First-principles data

Calculations on rhombohedral In2Al5P7 (R3m, rhombohedral) with GAM yield a formation energy of 0.00 eV/atom.
Calculations on monoclinic HfPt3S3Se5 (Pm, monoclinic) with r2SCAN+D3(BJ) yield a formation energy of -0.73 eV/atom.
Calculations on triclinic KRbGa2F6 (P1, triclinic) with PBEsol yield a formation energy of -2.58 eV/atom.
As measured, WO3 (P21/c) has a formation enthalpy of -195.7 kcal/mol (298 K). Calculations on gamma-tungsten trioxide with r²SCAN (remark: doubtful: it includes the strain energy of another functional's geometry) yield a formation energy of -2.31 eV/atom.
With r²SCAN, we obtain for rhombohedral MgZn3Se3Te (R3m, rhombohedral) a formation energy of -0.90 eV/atom.
Calculations on tetragonal Al2AsSb (P4/nmm, tetragonal) with LDA (remark: doubtful: it includes the strain energy of another functional's geometry) yield a formation energy of 0.02 eV/atom.
Calculations on tetragonal Co4PtAl5 (P4/mmm, tetragonal) with MS2 (remark: doubtful: it includes the strain energy of another functional's geometry) yield a formation energy of -0.71 eV/atom.
With HSE06, we obtain for hexagonal Cd3SeC3 (P-6m2, hexagonal) a formation energy of 0.79 eV/atom.
Calculations on Sn2Si (P3m1) with MS0 yield a formation energy of 0.18 eV/atom.
Calculations on tetragonal PtPdAgSi (P4mm, tetragonal) with r²SCAN yield a formation energy of -0.40 eV/atom.
Calculations on AuPd2Sn2Sb (R-3m) with rMS-RPBEl yield a formation energy of -0.27 eV/atom.
With PBEsol, we obtain for trigonal LiPd2Cu9 (P-3m1, trigonal) a formation energy of -0.08 eV/atom.
With r²SCAN, we obtain for rhombohedral GaBiTe2 (R-3m, rhombohedral) a formation energy of -0.21 eV/atom.
Calculations on BaLa2ZnSe5 (I4/mcm) with PET-MAD-S 1.6 (machine-learned potential) yield a formation energy of -2.04 eV/atom.
Calculations on triclinic Ag2CdZn3Al2S8 (P1, triclinic) with r²SCAN yield a formation energy of -0.94 eV/atom.
With r2SCAN+D3(BJ), we obtain for rhombohedral Sc2YAl2N5 (R3m, rhombohedral) a formation energy of -1.76 eV/atom.
Calculations on hexagonal TiAgSn (P6_3/mmc, hexagonal) with HSE06 (remark: doubtful: it includes the strain energy of another functional's geometry) yield a formation energy of -0.07 eV/atom.
Calculations on monoclinic Cs2Na2Cd2Te3Se (C2, monoclinic) with optB88-vdW yield a formation energy of -0.95 eV/atom.
With PBEsol+D3(BJ), we obtain for RbAgBr2 (R-3m) a formation energy of -1.17 eV/atom.
Calculations on orthorhombic HgPb3S2Se2 (Pmm2, orthorhombic) with PET-OMAD-S (machine-learned potential) yield a formation energy of -0.41 eV/atom.
Calculations on hexagonal Pt3Zn (P-6m2, hexagonal) with LDA yield a formation energy of -0.24 eV/atom.
Calculations on hexagonal Ti3ZnN2 (P6_3/mmc, hexagonal) with r²SCAN yield a formation energy of -1.41 eV/atom.
With HSE06, we obtain for rhombohedral K2PbSeSO8 (R3m, rhombohedral) a formation energy of -1.48 eV/atom.
Calculations on Mo2SbP (Pmn21) with LDA (remark: doubtful: it includes the strain energy of another functional's geometry) yield a formation energy of -0.21 eV/atom.
With r²SCAN, we obtain for TiTa2Cr (P4/mmm) a formation energy of 0.11 eV/atom.
Calculations on Y2Sc3N5 (R3m) with r²SCAN yield a formation energy of -1.75 eV/atom.
With PBEsol, we obtain for MgBeGe2As4 (I-4) a formation energy of -0.16 eV/atom.
Measurements on HfSiO4 (I41/amd) find a formation enthalpy of -2050 kJ/mol (powder, 298 K, drop solution calorimetry). Calculations on hexagonal HfSiO4 (hafnium silicate) (P6_3mc, hexagonal) with r²SCAN (remark: doubtful: two programs disagree under PBEsol) yield a formation energy of -3.31 eV/atom.
Calculations on monoclinic InGa2Te2Se (Cm, monoclinic) with LDA (remark: doubtful: it includes the strain energy of another functional's geometry) yield a formation energy of -0.33 eV/atom.
Calculations on Nb2CuC (P63/mmc) with PBEsol yield a formation energy of -0.25 eV/atom.
Calculations on rhombohedral In3Ga2Al2P7 (R3m, rhombohedral) with r²SCAN yield a formation energy of -0.49 eV/atom.
Calculations on cubic Cu3Ge (copper germanide) (Pm-3m, cubic) with PBEsol yield a formation energy of -0.02 eV/atom.